First-principles data

WC predicts that BaSrTi₂O₆ (Fm3̄m) has a volume of 12.3 Å³/atom.

PET-OMat-S (machine-learned potential) predicts that tetragonal rutile SnO₂ (-2% uniaxial strain along [001]) has a volume of 12.6 Å³/atom. Experiment gives unstrained SnO2 (P42/mnm) a volume of 11.92 Å³/atom (diffraction).

GGA-PBEsol gives alpha-cristobalite SiO₂ (P4₃2₁2) a volume of 14.9 Å³/atom. Experimentally, it has a volume of 14.27 Å³/atom (296 K, diffraction).

r2SCAN meta-GGA gives θ-CuGa2 (P4/mmm) a volume of 15.3 Å³/atom. In the lab, it shows a volume of 15.59 Å³/atom (diffraction).

Stillinger-Weber (force field) gives HgCdTe₂ (P4̄m2) a volume of 33.8 Å³/atom.

GGA-PBEsol gives GeSi₄C₄Sn (Imm2) (+3% biaxial strain in the (001) plane) a volume of 13.4 Å³/atom.

r2SCAN meta-GGA gives NaBr (Pm3̄m) a volume of 25.1 Å³/atom. Experiment gives NaBr (Fm-3m) a volume of 26.65 Å³/atom (305 K, diffraction).

rev-vdW-DF2 predicts that Mo₃ReS₄Te₄ (Pm) (+0.8% biaxial strain in the (001) plane) has a volume of 21.5 Å³/atom.

GGA-PBEsol predicts that CaZrNi4Ge4 (C2/m) (+0.5% biaxial strain in the (100) plane) has a volume of 15.3 Å³/atom.

RPBE predicts that BaAl₄ (I4/mmm) has a volume of 24.0 Å³/atom.

GGA-PBE predicts that CdHgSeTe (Pmm2) has a volume of 33.4 Å³/atom.

r²SCAN+D3(BJ) predicts that HS (P4₁2₁2) has a volume of 15.8 Å³/atom.